Computed values

LaRu2Si2 [I4/mmm] was studied in PBEsol, where its lattice constant a equals 4.196 Å and its lattice constant c equals 9.859 Å. Measurements on it find a = 4.22, c = 9.951 Å (diffraction).
CeB6 [Pm-3m] was studied in PBE, where its lattice constant a equals 4.116 Å. In experiments on it, a = 4.138 Å (cubic).
ZrSeTe [P3m1] was studied in PBE+D3(BJ), where its lattice constant a equals 3.808 Å, its lattice constant c equals 19.00 Å, its density equals 6.217 g/cm³, its mean distance to the nearest neighbour equals 2.750 Å and its mean spacing of the layers equals 6.332 Å.
Within PBE+D3(BJ), an iodine-on-selenium substitution (site 1 of 3) in Sb2As2Se3Te3 [Cm] (1 in 9) is found to have a lattice constant a of 7.056 Å, a lattice constant b of 4.098 Å, a lattice constant c of 18.88 Å, a mean distance from the doped site to its 6 nearest neighbours of 3.116 Å and a change in volume per atom of 1.572 %.